First-principles data

We ran r²SCAN on CsKH6GeO6 [R3, rhombohedral] and found that its enthalpy of formation is -1.42 eV per atom. We ran GGA-PBE on Ba3Hf2SnO9 [P-3m1, trigonal] (remark: doubtful: it includes the strain energy of another functional's geometry) and found that its enthalpy of formation is -2.99 eV per atom. When vulcanite CuTe [Pmmn] is calculated with DFT-LDA (remark: doubtful: it includes the strain energy of another functional's geometry), the enthalpy of formation is -0.01 eV per atom. Experiment gives CuTe (Pmmn) a formation enthalpy of -23.19 kJ/mol, or -0.1202 eV/atom (powder, 298 K, high-speed emf). We ran AM05 on Hf2ZrNb3N6 [P3m1, trigonal] (remark: doubtful: it includes the strain energy of another functional's geometry) and found that its enthalpy of formation is -1.47 eV per atom. We ran MACE-MPA-0 (machine-learned potential) on Pb6MgSe7 [R-3m, rhombohedral] and found that its enthalpy of formation is -0.65 eV per atom. We ran GGA-PBEsol on PbSi3C [C2/m] (remark: doubtful: it includes the strain energy of another functional's geometry) and found that its enthalpy of formation is 0.34 eV per atom. We ran MS2 on a 2D form of SnSSe and found that its enthalpy of formation is -0.45 eV per atom. When ZnSiO3 [Ibam] is calculated with GGA-PBE, the enthalpy of formation is -2.25 eV per atom. When ZnSiO3 (phase not stated) is measured, the formation enthalpy is -1260 kJ/mol (298 K). We ran SevenNet-l3i5+D3(BJ) (machine-learned potential) on Ga4PAs2Sb [Amm2, orthorhombic] and found that its enthalpy of formation is -0.25 eV per atom. When SrCd2Ag [P4/mmm, tetragonal] is calculated with PBE+D4 (remark: doubtful: it includes the strain energy of another functional's geometry), the enthalpy of formation is -0.11 eV per atom. We ran GGA-PBE on Er4CrGa12 [Im-3m] and found that its enthalpy of formation is -0.47 eV per atom. We ran BLYP on YAu2Si2 [I4/mmm, tetragonal] (remark: doubtful: it includes the strain energy of another functional's geometry) and found that its enthalpy of formation is -0.39 eV per atom. When Sc2RuFeO6 [R3, rhombohedral] is calculated with WC, the enthalpy of formation is -2.48 eV per atom. We ran rVV10 on GeSb2S4 [I-4m2, tetragonal] and found that its enthalpy of formation is -0.29 eV per atom. When Li3AlN2 [I41/amd] is calculated with GGA-PBEsol, the enthalpy of formation is -0.51 eV per atom. In experiments on Li3AlN2 (cubic, Ia-3), the formation enthalpy is -567.8 kJ/mol (298 K, oxide melt solution calorimetry). We ran GGA-PBEsol on TaWCo6 [P-6m2, hexagonal] (remark: doubtful) and found that its enthalpy of formation is -0.21 eV per atom.